At the DFT-PBEsol level, cesium silver indium chloride double perovskite (+2% uniaxial strain along [111]) shows a mean electron effective mass of 0.26 electron masses. At the DFT-PBE level, La₂ScTiO₆ (P4/mmm) (at 3 GPa) (remark: doubtful) shows a largest spin moment on one atom of 0.221 μB. According to DFT-PBE, Ca₄BiAs (I4mm) (at 1.5 GPa) has a lowest optical phonon at the zone centre (negative if imaginary) of 69.80 cm⁻¹. At the PET-OMat-S (machine-learned potential) level, ordered Sn₁.₅Ge₁.₅N₄ (Pm) (-2.25% biaxial strain in the (001) plane) shows an energy relative to the unstrained cell of 7.800 meV/atom and a mean in-plane stress, positive in tension of -3.969 GPa. At the DFT-PBE level, LaTiNO2 (Pmma) shows a hole mass (harmonic mean over directions) of 0.465 m_e. According to MACE-MPA-0 (machine-learned potential), K2La2Si3O10 (I4/mmm) has a lowest optical phonon at the zone centre (negative if imaginary) of 73.12 cm⁻¹. At the PET-OMAD-S+D3(BJ) (machine-learned potential) level, CdHg2ZnS4 (Amm2) (+4.5% biaxial strain in the (100) plane) shows an energy relative to the unstrained cell of 28.34 meV/atom and a mean in-plane stress, positive in tension of 4.458 GPa. According to DFT-PBEsol, ordered Sc₀.₅Ga₀.₅N (R3̄m) (on the lattice of ScAlN2) has a hole mass (harmonic mean over directions) of 0.601 m_e. At the DFT-PBEsol level, Sr₂NiTeO₆ (I4/m) shows a density of 6.191 g/cm³, a mean distance to the nearest neighbour of 2.076 Å, a lattice constant a of 5.514 Å, a lattice constant c of 8.071 Å and a mean distance from the Ni site to its 4 nearest neighbours of 2.027 Å. Measurements on Sr2NiTeO6 (monoclinic distorted perovskite, C2/m) find a density of 6.15 g/cm³ (X-ray density, X-ray diffraction). According to HSE06@PBE, AlBN₂ (Amm2) (at 3 GPa) has a calculated smallest direct gap of 4.544 eV. At the DFT-PBE level, Eu2AgCuAs2 (P-6m2) (remark: doubtful) shows a density of states within about 0.2 eV of the Fermi level of 0.071 states/eV per atom and a spin polarisation near the Fermi level of 80.07 %. According to GW (G₀W₀@PBE), ordered Mg₀.₅Zn₀.₅O (P4̄m2) (+3% shear strain between [100] and [001]) has a calculated smallest direct gap of 3.553 eV. Experiment gives Mg0.5Zn0.5O (alloy, P63mc) a band gap of 4.5 eV (film). At the DFT-r2SCAN level, ordered Si₀.₅Ge₀.₅ (Imm2) shows a calculated smallest direct gap of 0.544 eV. At the PET-OMAD-S (machine-learned potential) level, GeSi9C2 (Cm) shows a lowest optical phonon at the zone centre (negative if imaginary) of 74.48 cm⁻¹. At the DFT-PBEsol level, V2O2Se (I4/mmm) shows a net magnetic moment of 0.73 μB per atom. According to HSE06@PBE, InGaAlN₃ (Cmc2₁) (at 2.5 GPa) has a calculated smallest direct gap of 2.664 eV. At the PET-OMat-S (machine-learned potential) level, molybdenum (Fm3̄m) shows a volume of 16.0 Å³ per atom. In experiments on Mo (Im-3m), the volume is 15.58 Å³/atom (diffraction). At the PET-MAD-S 1.6 (machine-learned potential) level, WMoS6 (P4/mmm) shows an elastic constant C44 of 14.32 GPa. According to HSE06@PBE, TlGaSeTe (R3m) (+3.6% shear strain between [1-100] and [0001]) (remark: doubtful: the step to a band edge, which was taken from another method's bands, may not hold here) has a calculated band gap of 0.19 eV. According to DFT-r2SCAN, Sr₂MgBiO₆ (Fm3̄m) has a density of states within about 0.2 eV of the Fermi level of 0.609 states/eV per atom, a shear modulus (Hill average) of 57.85 GPa, a Young's modulus (Hill average) of 149.3 GPa, an elastic constant C11 of 225.7 GPa, an elastic constant C12 of 65.02 GPa and an elastic constant C44 of 46.33 GPa. At the DFT-PBEsol level, 21R-silicon carbide (-1% uniaxial strain along [0001]) shows a volume of 10.3 Å³ per atom. Experimentally, unstrained SiC (P3m1) has a volume of 10.34 Å³/atom (diffraction). According to HSE06@PBE, strontium aluminum niobate (P4/mmm) (+1.5% uniaxial strain along [100], other dimensions held) has a calculated band gap of 2.51 eV. At the MACE-MPA-0 (machine-learned potential) level, LuBiO3 (I4/mcm) (remark: without LO-TO splitting) shows a highest zone-center phonon frequency of 845 cm⁻¹. According to DFT-PBEsol, Ta2S5 (I4/mmm) has a density of states within about 0.2 eV of the Fermi level of 0.419 states/eV per atom. According to DFT-PBEsol, Sn2Ge3Se2Te3 (Cm) (-3% biaxial strain in the (001) plane) has a lattice constant a of 21.32 Å, a lattice constant b of 4.053 Å, a lattice constant c of 6.012 Å, a density of 6.480 g/cm³, a mean distance to the nearest neighbour of 2.771 Å and a shortest distance from Sn to its first shell of neighbours of 2.835 Å. According to rigid-ion Morse (force field), Sr₂TiGeO₆ (Fm3̄m) has a lowest optical phonon at the zone centre (negative if imaginary) of 149.2 cm⁻¹. According to DFT-PBE, In4N3Cl3 (Cm) (+0.5% biaxial strain in the (001) plane) has an energy relative to the unstrained cell of 0.229 meV/atom and a mean in-plane stress, positive in tension of 0.319 GPa. According to PBE+D3(BJ), ordered MoS₀.₅Se₁.₅ (P3m1) (remark: doubtful) has a mean electronic relative permittivity of 14.09 and a long-wavelength refractive index (mean over directions) of 3.754. According to DFT-r2SCAN, WSiGe (P3₂12) (-1.5% uniaxial strain along [0001]) (remark: without LO-TO splitting) has a highest zone-center phonon frequency of 379 cm⁻¹. At the PBE+U level, ordered K₁.₅Rb₀.₅CrO₄ (P3̄m1) (remark: doubtful) shows a calculated smallest direct gap of 3.264 eV. According to MACE-MPA-0 (machine-learned potential), Mg₃SbBi (P3m1) (-1.6% biaxial strain in the (0001) plane) has an energy relative to the unstrained cell of 3.283 meV/atom and a mean in-plane stress, positive in tension of -1.203 GPa. At the DFT-PBEsol level, Li2AgIn (F-43m) shows a density of states within about 0.2 eV of the Fermi level of 0.319 states/eV per atom and a mean Fermi velocity of 10.42 10⁵ m/s.